Computed values

Task: estimate the DFT-PBEsol result for LaY3AgAu (I4/mmm).
Answer: atomic volume 26.0 Å³ per atom

Task: estimate the DFT-PBEsol result for Ba$_{4}$SrCaO$_{6}$ (C2/m, #12).
Answer: atomic volume 18.8 Å³ per atom

Q: What does PET-MAD-S 1.6 (machine-learned potential) give for Au$_{4}$InSb (F$\bar{4}$3m, #216)?
A: The atomic volume is 20.6 Å³ per atom.

Q: What does PET-MAD-S 1.6 (machine-learned potential) give for SnPo (F$\bar{4}$3m, #216)?
A: The atomic volume is 47.7 Å³ per atom.

Task: estimate the DFT-r2SCAN result for Ti$_{4}$C$_{3}$Bi (R$\bar{3}$m, #166).
Answer: atomic volume 13.1 Å³ per atom

Q: What does r2SCAN+SOC give for ZrTi$_{3}$Nb$_{2}$Sb$_{2}$ (I4mm, #107)?
A: The atomic volume is 18.9 Å³ per atom.

Task: estimate the DFT-PBEsol result for K2PbSnAs2 (P3m1).
Answer: atomic volume 31.6 Å³ per atom

Task: estimate the r2SCAN+rVV10 result for TiV$_{2}$Cr (P4/mmm, #123).
Answer: atomic volume 13.6 Å³ per atom

Q: What does DFT-PBEsol give for RuCo$_{4}$In$_{3}$ (P4/mmm, #123)?
A: The atomic volume is 14.0 Å³ per atom.

Q: What does PET-OMat-S (machine-learned potential) give for Pb$_{5}$S$_{2}$Se$_{3}$ (Immm, #71)?
A: The atomic volume is 28.8 Å³ per atom.

Task: estimate the SevenNet-0 (machine-learned potential) result for Hf$_{4}$CN$_{3}$ (P4/mmm, #123).
Answer: atomic volume 11.9 Å³ per atom

Q: What does DFT-r2SCAN give for BaCuSbSe$_{3}$ (P2$_{1}$/m, #11)?
A: The atomic volume is 27.4 Å³ per atom.

Task: estimate the DFT (LDA) result for BaPbZr$_{2}$O$_{6}$ (Imm2, #44).
Answer: atomic volume 14.0 Å³ per atom

Task: estimate the DFT-r2SCAN result for palmierite-type Ba$_{3}$Nb$_{2}$O$_{8}$.
Answer: atomic volume 17.4 Å³ per atom
In experiments on it, the volume is 17.29 Å³/atom (diffraction).

Q: What does DFT-PBEsol give for In$_{5}$Sb$_{2}$PS$_{3}$ (Pmm2, #25)?
A: The atomic volume is 30.9 Å³ per atom.

Q: What does MS1 give for Cs$_{2}$MgBr$_{2}$Cl$_{2}$ (I4/mmm, #139)?
A: The atomic volume is 34.7 Å³ per atom.